1. PtMn3 (Pm-3m): LAK (remark: not the ground state) electronic density of states near the Fermi level (within about 0.2 eV) 0.726 states/eV per atom, spin polarization around the Fermi energy -61.52 %, highest spin moment of any atom 4.049 Bohr magnetons [observed: ordered moment 3 μB (for Mn, give or take 0.3, at 77 K, by neutron diffraction, on a powder)]
2. Fe2SnSi (P-6m2): PET-OMat-S (machine-learned potential) mean atomic volume 15 Å^3/atom
3. 2H-WSSe (P63mc), +2% biaxial strain in the (0001) plane: optB88-vdW calculated energy band gap 0.8 eV [observed: WSSe (P3m1): optical gap 1.89 eV (film, 1 layer, 4 K, reflectance contrast and photoluminescence)]
4. L12 Cu3Zn: GGA-PBE mean magnitude of the group velocity on the Fermi surface 10.28 10⁵ m/s
5. GdYBi2 (R-3m), on the lattice of GdYSb2: GGA-PBE magnetic moment 1.7 μ_B/atom
6. anti-CdI2-type ditantalum carbide, -2.4% biaxial strain in the (0001) plane: PET-MAD-S 1.6 (machine-learned potential) (remark: without LO-TO splitting) top zone-centre optical mode 628 1/cm
7. Ba2PbSnO6 (P4/mmm), -1% uniaxial strain along [110]: r²SCAN energy difference ΔE with respect to the unstrained lattice 1.211 meV atom⁻¹, stress along the uniaxial loading direction (positive for tension) -2.357 GPa
8. Hf3Nb3C4 (P3m1), at 4 GPa: r²SCAN dilatation ΔV/V -2.065 %